Calculated properties

compound & symmetry & case & method & average volume per atom [Å3/atom] & experiment \\
\hline
Bi2 Fe2 Rb1 & I4/mmm, No. 139 & spins alternating (110) planes & PBEsol & 25 & - \\
ordered Zr$_{0.5}$Hf$_{0.5}$O$_2$ & I$\bar{4}$m2, No. 119 & - & MACE-MPA-0 (machine-learned potential) & 15 & - \\
Au2 Bi4 La1 Y1 & P4mm, No. 99 & - & PBE & 27 & - \\
lead zirconate & Amm2, No. 38 & -1% biaxial strain in the (001) plane & LDA & 14 & unstrained PbZrO3 (Amm2): volume = 14.36 Å³/atom (diffraction) \\
Gd1 Nd1 Pb9 & Pmmn, No. 59 & - & PBE+U & 33 & - \\
ordered Hf$_{0.25}$Zr$_{0.75}$N & Cmmm, No. 65 & -1.6% biaxial strain in the (010) plane & PBE & 12 & - \\
wurtzite copper(I) chloride & P6$_3$mc, No. 186 & - & GFN1-xTB (tight binding) & 21 & volume = 21.25 Å³/atom (diffraction) \\
N1 Te1 Zr2 & Pmm2, No. 25 & +3% biaxial strain in the (100) plane & RPBE & 20 & - \\
Al1 N1 Sc3 & Pm$\bar{3}$m, No. 221 & - & PET-OMat-S (machine-learned potential) & 17 & - \\
Al2 As5 In4 Sb1 & Cm, No. 8 & -2% biaxial strain in the (100) plane & PET-OMAD-S (machine-learned potential) & 27 & - \\
ordered Hg$_{0.125}$Zn$_{0.875}$Te & Pm, No. 6 & - & RPBE & 33 & - \\
AlGaAs2 & P-4m2 & - & GFN1-xTB (tight binding) & 23 & - \\
Mn2 Nb4 Si5 & Ibam, No. 72 & - & PBE & 15 & - \\
La2Si2O7 & Fd-3m & -0.8% uniaxial strain along [001] & PBE & 12 & unstrained La2Si2O7 (P-1): volume = 13.17 Å³/atom (diffraction) \\
ordered Sn$_{0.25}$Ge$_{0.125}$Si$_{0.625}$ & Cmm2, No. 35 & - & LDA & 23 & - \\
BaSrTi2O6 & Pmm2 & - & PBEsol & 12 & - \\
ordered Ta$_{0.5}$Nb$_{0.5}$N & P$\bar{6}$m2, No. 187 & - & PBEsol & 11 & - \\
S2 Se1 Sn2 Te1 & P3m1, No. 156 & -0.75% biaxial strain in the (0001) plane & LDA & 24 & - \\
Fe4 La1 O7 Sr1 & C2, No. 5 & - & PBE+U & 15 & - \\
ordered Al$_{0.75}$Ga$_{0.25}$Sb & P$\bar{4}$3m, No. 215 & +2% biaxial strain in the (001) plane & PBE & 31 & - \\
Al1 B2 N3 & Cmcm, No. 63 & - & LDA & 9 & - \\
NiCoSn2 & P6/mmm & - & MACE-MPA-0 (machine-learned potential) & 17 & - \\
Fe3 Ni2 & P4/mmm, No. 123 & - & PET-OMat-S (machine-learned potential) & 11 & - \\
Hf1 O6 Zr2 & I4/mmm, No. 139 & - & MACE-MPA-0 (machine-learned potential) & 11 & - \\
zirconium disulfide & P$\bar{3}$m1, No. 164 & - & PBE+D3(BJ) & 22 & - \\
Al1 Cu1 S1 Se1 & R3m, No. 160 & - & r2SCAN & 20 & - \\
Hf3 S5 Se3 Zr1 & Pm, No. 6 & +3% uniaxial strain along [100] & PBE+D3(BJ) & 23 & - \\
Ga2 Li1 Pd1 & Fm$\bar{3}$m, No. 225 & - & r2SCAN & 14 & volume = 13.87 Å³/atom (diffraction) \\
Si4 Ti1 V1 & F222, No. 22 & - & PBEsol & 13 & - \\
Ge2 Ir1 Ni1 Ru2 & P$\bar{4}$m2, No. 115 & - & SevenNet-l3i5 (machine-learned potential) & 14 & - \\
β-tin Si & I41/amd & +2% biaxial strain in the (001) plane & PBE & 16 & unstrained Si (Fd-3m): volume = 20.02 Å³/atom (298 K, diffraction) \\
PbFe2TiO6 & R3 & - & PBEsol & 11 & - \\